DFT results

crystal & symmetry & case & theory & remark & minimum direct G0W0 band gap (r2SCAN starting point) [eV] & G₀W₀/r²SCAN gap difference E_g(direct) − E_g(fundamental) [eV] & expt. \\
\hline
RbInH₂ & Pmma & - & G0W0 from r²SCAN & - & 1.78 & 0.00 & - \\
ordered Ba₀.₇₅Sr₀.₂₅O & Pm3̄m & - & G0W0 from r²SCAN & - & 4.05 & 0.00 & - \\
NaLiSnTe₂ & P4/nmm & start: r²SCAN & G0W0 from r²SCAN & - & 1.15 & 0.00 & - \\
SrCaSn & Pnma & start: r²SCAN & G0W0 from r²SCAN & - & 0.85 & 0.00 & - \\
NaBF4 & P212121 & - & G0W0 from r²SCAN & - & 13.95 & 0.02 & - \\
Nd₂MgSnO₆ & P2₁/c & - & G0W0 from r²SCAN & 4f levels left out & 6.56 & 0.08 & - \\
lithium metagermanate & Cmc2₁ & start: r²SCAN & G0W0 from r²SCAN & - & 7.12 & 0.03 & optical gap 6.0 eV \\
silver perrhenate & I4₁/a & - & G0W0 from r²SCAN & - & 4.27 & 0.15 & - \\